Mg4RuAu3 in P4/mmm
functional: PET-OMat-S (machine-learned potential)
frequency of the lowest Γ-point optical mode (negative values denote imaginary frequencies): 49.11 cm⁻¹

monoclinic Ba3Bi2P4 in C2/c, #15
functional: DFT (r2SCAN)
me*: 0.57 mₑ

trigonal Ni2AuCuSn4 in P-31m, #162
functional: hybrid DFT (HSE06)
remark: doubtful: it includes the strain energy of another functional's geometry
formation energy: -0.2 eV per atom

monoclinic C4H8N2OS in P21/c, #14, at 4 GPa
functional: r2SCAN+D3(BJ)
frequency of the lowest Γ-point optical mode (negative values denote imaginary frequencies): 69.36 cm⁻¹

USn in R-3m, +2.4% uniaxial strain along [0001]
functional: MACE-MPA-0 (machine-learned potential)
frequency of the lowest Γ-point optical mode (negative values denote imaginary frequencies): 69.06 cm⁻¹

Ac2SeTeH2 in P-3m1
functional: DFT (r2SCAN)
formation energy: -1.6 eV per atom

tetragonal KAlSiO4 in I-4, #82, -1.5% biaxial strain in the (001) plane
functional: hybrid DFT (HSE06)
calculated minimum direct energy gap: 6.492 eV
median photon energy of the optical transitions: 15.36 eV
strain energy: 2.523 meV/atom
mean in-plane normal stress in the tension-positive convention: -1.562 GPa

orthorhombic Pt5Ga3 in Pbam, #55
functional: DFT (PBEsol)
DOS near EF (about ±0.4 eV): 0.300 states/eV per atom

rhombohedral Mg4HgSe5 in R-3m, #166
functional: DFT (r2SCAN)
me*: 0.32 mₑ

FeBr2 in C2/m
functional: hybrid DFT (HSE06)
remark: not the ground state
magnetic moment: 0.0 Bohr magnetons per atom
lab value: FeBr2 (P-3m1): saturation moment per atom 1.416 μB (in a saturating field, 4.2 K, magnetization above the metamagnetic transition at 3.15 T)

tetragonal ErZrBi in P4/nmm, #129, at 4.5 GPa
functional: DFT (r2SCAN)
spin polarisation in the vicinity of the Fermi level: -67.29 %
largest single-site spin moment (m_max): 2.560 Bohr magnetons

delafossite PtCoO2, +1.5% uniaxial strain along [0001]
functional: rSCAN
DOS near EF (about ±0.2 eV): 0.168 states/eV per atom
average electron speed at the Fermi level: 6.061 10⁵ m/s

Ba2PrRuO6 in P4/mmm, P4/mmm order with 67% unlike pairs
functional: DFT (PBEsol)
average volume per atom: 15 Å³/atom

tetragonal CoPd7Si2 in I4/mmm, #139
functional: MS0
largest single-site spin moment (m_max): 2.481 Bohr magnetons

Sr2NiF6 in Cmce
functional: DFT (PBEsol)
formation energy: -3.1 eV per atom

orthorhombic Ca3Zn in Cmcm, #63
functional: DFT (PBEsol)
formation energy: -0.1 eV per atom